| Crystal | Space group | System | Theory | Remark | Result | measured |
|---|---|---|---|---|---|---|
| trigonal MgCd2ZnO4 | P3m1 | - | DFT (PBEsol) | - | lowest optical phonon at the zone centre (negative if imaginary) 38.21 cm⁻¹ | - |
| Ti3Te4 | C2/m | -0.5% biaxial strain in the (001) plane | DFT (PBE) | - | density of states within about 0.2 eV of the Fermi level 0.902 states/eV per atom; energy relative to the unstrained cell 0.460 meV/atom; mean in-plane stress, positive in tension -0.603 GPa | - |
| ZrSSe | - | sheet | r2SCAN meta-GGA | doubtful | ionization potential 6.2 eV | - |
| CsCl-type MgAu | - | - | DFT (PBE) | - | volume 18 Å³ per atom | volume = 17.31 Å³/atom (diffraction) |
| orthorhombic TiSi2O6 | C222 | - | RPBE | doubtful: it includes the strain energy of another functional's geometry | energy of formation -2.6 eV per atom | - |
| orthorhombic IrPtGe2 | Pmc2_1 | (010) biaxial strain, ε∥ = -3.6%, ε⊥ = 0 | DFT (PBE) | - | density of states within about 0.2 eV of the Fermi level 0.150 states/eV per atom; energy relative to the unstrained cell 59.59 meV/atom; mean in-plane stress, positive in tension -17.55 GPa | - |
| monoclinic SiGe | Cm | +1.6% biaxial strain parallel to (010) | r2SCAN meta-GGA | - | volume 22 Å³ per atom | - |
| antifluorite Rb2S | - | - | HSE06@PBE | - | theoretical band gap 2.9 eV | - |